Task: estimate the MACE-MPA-0 (machine-learned potential) result for Rh₂CuInB (P4/mmm, No. 123).
Answer: stiffness matrix element C44 28.55 GPa, isotropic Poisson ratio (VRH) 0.352, longitudinal acoustic velocity (polycrystalline average) 5.147 km/s, transverse acoustic velocity vT in polycrystalline form 2.461 km/s and Debye temperature (elastic) 343.8 K

As measured, ScNbO4 (P2/c) has a band gap of 4.8 eV (monoclinic wolframite-type, powder, UV-vis diffuse reflectance).
Q: What does HSE give for wolframite-type ScNbO₄ (P2/c, No. 13)?
A: The calculated bandgap energy is 5.20 eV.

Q: What does HSE give for Ti₂CN (Pmmn, No. 59)?
A: The electronic DOS in a window of about ±0.2 eV centered on the Fermi energy is 0.227 states/eV per atom.

Task: estimate the r²SCAN result for MgHg₂Se₂Te (Imm2, No. 44).
Answer: mean atomic volume 30.5 Å³/atom

Q: What does HSE give for Al₇P₂As₃Sb₂ (R3m, No. 160)?
A: The mean atomic volume is 23.9 Å³/atom.

Task: estimate the r²SCAN result for wurtzite MgSe (+0.75% uniaxial strain along [11-20]).
Answer: mean atomic volume 26.2 Å³/atom

Q: What does GGA-PBEsol give for Ag₂ScGaSe₄ (I4̄, No. 82) (remark: doubtful)?
A: The hole effective mass (harmonic mean over directions) is 2.169 m_0.

Q: What does r²SCAN give for InAl₄SbAs₄ (Imm2, No. 44) (+1% biaxial strain in the (001) plane) (remark: without LO-TO splitting)?
A: The highest-frequency Γ mode without LO–TO splitting is 366 cm^-1.